Calculated properties

1. CsTlPb2F6 (Pmc21): r²SCAN+rVV10 calculated electronic band gap 3.67 eV
2. tetragonal SnTe2Tl (I-42m): HSE06 calculated electronic band gap 0.18 eV
3. monoclinic HO6V3 (Cm): HSE06 calculated electronic band gap 1.54 eV
4. monoclinic GeKS4Y (P2_1): an optimally tuned hybrid with spin-orbit coupling calculated electronic band gap 4.29 eV; vs measured: band gap = 3.15 eV
5. monoclinic Be2H6Mg (C2/c): HSE06 calculated electronic band gap 5.91 eV
6. orthorhombic CuFeO4Sr2 (Fmmm): PBE calculated electronic band gap 0.66 eV
7. rhombohedral KPdTe6Zr2 (R-3): r²SCAN+rVV10 calculated electronic band gap 0.00 eV
8. tetragonal O7PbW2 (I4/mmm): r2SCAN calculated electronic band gap 0.00 eV
9. TiO2-II (Pbcn): r²SCANh calculated electronic band gap 3.94 eV; vs measured: TiO2 (Pbcn): optical gap = 3.18 eV (nanostructure, roughly, taken as an indirect gap, at an unstated temperature, by EELS and diffuse reflectance, on a nanocrystalline powder)
10. tetragonal CaIn2Te4 (I-4): HSE06 calculated electronic band gap 2.24 eV
11. Lu2O2IBr (Pmma): DD-r²SCANH with spin-orbit coupling calculated electronic band gap 5.96 eV
12. tetragonal BaCu2Mg2 (I4/mmm): PBE calculated electronic band gap 0.00 eV
13. hexagonal Bi3LaLu2 (P6_3/mcm): r2SCAN calculated electronic band gap 0.00 eV
14. EuMnSi (P4/nmm): r2SCAN calculated electronic band gap 0.00 eV
15. tetragonal AlNaS4Si (I-4): HSE06 calculated electronic band gap 5.11 eV
16. tetragonal ScTe2Tl (I4/mcm): HSE06 calculated electronic band gap 1.77 eV
17. tetragonal GeO4Si (I-4): an optimally tuned hybrid with spin-orbit coupling calculated electronic band gap 9.06 eV
18. cubic Br6CsFr2Sc (Fm-3m): G0W0 with spin-orbit coupling calculated electronic band gap 6.41 eV
19. monoclinic CrLa2O6Sc (C2/c): HSE06 calculated electronic band gap 4.60 eV
20. LiV2Cl5 (C2221): r²SCAN+U calculated electronic band gap 2.82 eV
21. rhombohedral CaO6Sc2Zr (R3): HSE06 calculated electronic band gap 6.22 eV
22. monoclinic CCaO6S (C2): HSE06 calculated electronic band gap 6.55 eV
23. SrCaSi2N4 (I-4): HSE06 calculated electronic band gap 5.00 eV
24. rhombohedral CuOSeY (R-3m): r²SCAN+rVV10 calculated electronic band gap 1.28 eV; vs measured: CuOSeY (P4/nmm): optical gap = 2.58 eV (polycrystal, bulk)